1. Na2SrGeS4 [R3c, no. 161]: DFT-r2SCAN mean atomic volume 23.4 Å^3/atom [experiment: volume 23.15 Å³/atom (296 K, diffraction)]
2. KCaYBr6 [P-31c, no. 163]: r2SCAN+rVV10 electron DOS mass m_de 8.6 m_0, effective density of states in the conduction band at 300 K 6.3e+20 cm^-3, E_CB2 − E_CB1 0.00 eV, effective mass of a hole (m*_h) 3.4 m_0, m_dh* 8.5 m_0, effective density of states in the valence band at 300 K 6.2e+20 cm^-3
3. Ca5As4P4 [C2/m]: DFT-r2SCAN elastic tensor component C11 98.3 GPa, elastic tensor component C12 26.7 GPa, elastic tensor component C13 28.0 GPa, elastic tensor component C22 103 GPa, elastic tensor component C23 26.0 GPa, elastic tensor component C33 98.3 GPa
4. C11H18Cl2N4OPdS [P-1, no. 2]: DFT-r2SCAN r2SCAN band gap without spin-orbit coupling 3.44 eV